PBEsol run on C40 TaGe2 (P6422) finished: mean atomic volume = 16 Å³/atom [experimental value: volume = 15.79 Å³/atom (diffraction)]
r2SCAN+rVV10 run on lithium tellurate (P4122, tetragonal) finished: bulk modulus B0 = 78 GPa
r2SCAN run on Al2Ti5N3(01-12) surface (R-3m, rhombohedral) finished: surface energy σ = 1.8 J m-2
r2SCAN run on SrLaHf2N4 (R-3m) finished: mass density = 9.29 g/cc, cohesive energy = 6.39 eV atom⁻¹, D(EF) = 0.142 per eV per atom
r2SCAN run on BeGeP2(210) surface (Pna21, orthorhombic) (remark: may be polar) finished: surface energy σ = 1.1 J m-2
derived from HSE06, and from the study of self-trapping (r2SCAN, with the carrier's self-interaction removed), with any spin-orbit correction run on (NH4)2CsAgZn4F12 (Pm) finished: calculated conduction band minimum relative to the small hole polaron level, with any spin-orbit correction to Eg = 0.96 eV
r2SCAN+U run on RhVO4 (Cmcm), (221) surface finished: surface energy σ = 1.4 J m-2
r2SCAN run on ZnMo2O7 (P21, monoclinic) finished: mass density = 3.39 g/cc, decomposition energy (negative if stable) = 52 meV atom⁻¹, cohesive energy = 5.23 eV atom⁻¹